First-principles data

crystal & symmetry & case & method & calculated E$_{g}$ (direct) [eV] & experiment \\
\hline
cuprite red copper oxide & - & - & HSE03 & 1.795 & band gap = 2.17 eV (300 K, direct) \\
monoclinic O$_{6}$SeTe & C2 & freestanding sheet, 1L & DFT-LDA & 2.805 & - \\
monoclinic Al$_{3}$N$_{4}$Y & Cm & (010) surface plane, 6.6 Å thick film & DFT (PBE) & 2.076 & - \\
trigonal AsCdClMg & P3m1 & (11$\bar{2}$0) surface plane, 4.4 Å thick film & hybrid DFT (HSE06) & 2.329 & - \\
trigonal ordered In$_{0.5}$Al$_{0.5}$N & P3m1 & - & DFT (PBE) & 0.703 & In0.5Al0.5N (alloy, wurtzite, P63mc): optical gap = 2.56 eV (film, sputtered on sapphire, degenerate n-type 10^20-10^21 cm-3, Burstein-Moss shifted) \\
CaCN2 & R-3m & (11-20) surface, 9.3 Å film & HSE06@PBE & 4.139 & - \\
monoclinic GeSSnTe & Cm & - & DFT (PBE) & 0.422 & - \\
monoclinic BiSb$_{3}$Te$_{6}$ & Cm & freestanding sheet, 1L & hybrid DFT (HSE06) & 1.272 & bulk BiSb3Te6 (alloy, R-3m): band gap = 0.17 eV (FTIR absorption edge) \\